compound & space group & system & experiment & functional & remark & result \\
\hline
ordered Hf0.5Ti0.5GeSi & F222 & Sc_Ti, 25% Sc & - & PBEsol & - & density of states within about 0.4 eV of the Fermi level 0.367 states/eV per atom \\
Li-Mg-Sn compound LiMg2Sn & Cm & - & - & PET-OMat-S (machine-learned potential) & - & shear modulus (Hill average) 16.25 GPa; Young's modulus (Hill average) 41.62 GPa; Poisson's ratio (Hill average) 0.281; longitudinal speed of sound in a polycrystal 4.041 km/s; transverse speed of sound in a polycrystal 2.232 km/s; elastic Debye temperature 263.5 K \\
ordered ZnGa0.5Al1.5O4 & R-3m & - & - & PBEsol & - & lattice constant a 5.749 Å; lattice constant c 14.24 Å; density 5.005 g/cm³; mean distance to the nearest neighbour 1.930 Å; mean distance from Zn to its 4 nearest neighbours 1.956 Å \\
willemite-II silicon nitride & - & Ga_Si, 1 in 12 & - & PBE & - & largest spin moment on one atom 0.071 μB \\
Zr-Rh-Cu compound Zr3RhCu2 & Cmmm & (100)-oriented surface, 4.5 Å film & - & PBEsol & - & surface energy 1.7 J/m² \\
NiCu4 & C2/m & (001) surface, 16.3 Å film & - & PBE & - & mean distance to the nearest neighbour 2.503 Å; distance between the film's outermost nuclei 15.02 Å; shortest distance between two atoms 2.457 Å \\
GeCrTe3 & R-3 & isolated sheet, 1 layer & bulk GeCrTe3 (R-3): band gap 0.6 eV (indirect, approximate) & LDA & - & computed band gap 0.3 eV \\
TiRuO4 (titanium ruthenium oxide) & I41md & - & - & r2SCAN & - & density of states within about 0.4 eV of the Fermi level 0.424 states/eV per atom \\
HfZrNbN3 & I4mm & (110) surface, 6.7 Å film & - & PBE & doubtful: it includes the strain energy of another functional's geometry & surface energy 1.5 J/m² \\
Ca-Zr-In-Sn compound CaZrIn3Sn3 & P4mm & neutral V_Ca, 32-atom cell & - & PBE & - & density of states within about 0.4 eV of the Fermi level 0.540 states/eV per atom \\
YNi4B (yttrium nickel boride) & P6/mmm & - & - & SevenNet-l3i5 (machine-learned potential) & - & energy of formation -0.5 eV per atom \\
MgSi2 (magnesium silicide) & R-3m & - & - & PBEsol & - & volume 19 Å³ per atom \\
B2 NiMn & - & Ag_Ni, 1 in 16 & - & r2SCAN & doubtful: it includes the strain energy of another functional's geometry & substitution energy 1.5 eV \\
zinc(II) selenide (ZnSe) & - & (110)-oriented surface, 17.9 Å film & electron affinity 4.12 eV ((110) face, photoemission ionisation energy minus band gap) & rev-vdW-DF2 & - & electron affinity 4.3 eV \\
LuTlAsCl & R3m & isolated sheet, 2 layers & - & PBE+D3(BJ) & doubtful & ionization potential 5.0 eV \\
(110)-oriented HfMoN2O2 surface & C2/m & 11.2 Å film & - & WC & - & electron affinity 4.5 eV \\
A-type yttrium(III) oxide & - & N_O (6-fold site), 5.56% N & - & r2SCAN & - & net spin moment of the cell 1.001 μB; largest spin moment on one atom 0.557 μB \\
Fe-Pt-Hg compound FePt2Hg & P4/mmm & (110)-oriented surface, 6.1 Å film & - & r2SCAN & - & net moment 1.0 μB per atom \\
rock-salt InSe & Fm-3m & (110) surface, 10.5 Å film & - & LDA & - & density of states within about 0.2 eV of the Fermi level 0.411 states/eV per atom \\
příbramite (copper antimony diselenide) & - & (010)-oriented surface, 6.1 Å film & - & PBE & - & mean distance to the nearest neighbour 2.435 Å; distance between the film's outermost nuclei 4.242 Å; shortest distance between two atoms 2.350 Å \\
iron monoantimonide (FeSb) & P63/mmc & (11-20)-oriented surface, 6.0 Å film & - & PBE & - & surface energy 1.2 J/m² \\
(111)-oriented L12 Au3Cu surface & - & 11.5 Å film & - & PBE & doubtful: it includes the strain energy of another functional's geometry & surface energy 0.8 J/m² \\
MgPbSSe & R3m & (11-20) surface, 4.0 Å film & - & PBEsol & doubtful: it includes the strain energy of another functional's geometry & surface energy 0.3 J/m² \\
Pb4Ti2Sb2O13 & Imm2 & neutral Sb vacancy, 42-atom cell & - & r2SCAN & - & net spin moment of the cell 0.960 μB; largest spin moment on one atom 0.524 μB \\
In4AsP2N & P-42m & - & - & PET-MAD-S 1.6 (machine-learned potential) & - & energy of formation -0.2 eV per atom \\
Ga4NPAs2 & I-4 & - & - & PBEsol & - & lattice constant a 5.337 Å; lattice constant c 10.45 Å \\
luzonite-type InGa3P4 & P-43m & - & - & PET-MAD-S 1.6+D3(BJ) (machine-learned potential) & - & bulk modulus 78 GPa \\
Pt-Pd compound Pt3Pd2 & C2/m & (001)-oriented surface, 4.4 Å film & - & WC & doubtful: it includes the strain energy of another functional's geometry & surface energy 2.2 J/m² \\
Bi2Sb4Te9 & C2/m & - & - & PET-OMat-S+D3(BJ) (machine-learned potential) & without LO-TO splitting & top optical phonon 158 cm⁻¹ \\
ZnCd3O4 & P-43m & - & - & MACE-MPA-0 (machine-learned potential) & - & shear modulus (Hill average) 21.09 GPa; Young's modulus (Hill average) 59.05 GPa; energy of mixing from CdO and ZnO in the F-43m structure 9.428 meV/atom; Poisson's ratio (Hill average) 0.400; longitudinal speed of sound in a polycrystal 4.535 km/s; transverse speed of sound in a polycrystal 1.849 km/s \\
ordered Sn0.5Si0.5O2 & C2221 & - & - & MACE-MPA-0+D3(BJ) (machine-learned potential) & without LO-TO splitting & top optical phonon 979 cm⁻¹ \\
ZrO2 & Pnma & (010) surface, 4.0 Å film & ZrO2 (monoclinic, P21/c): mean surface energy 2.9 J/m² (surface enthalpy, hydrated surface, averaged over facets, calorimetry on nanoparticles) & PBEsol & - & surface energy 0.6 J/m² \\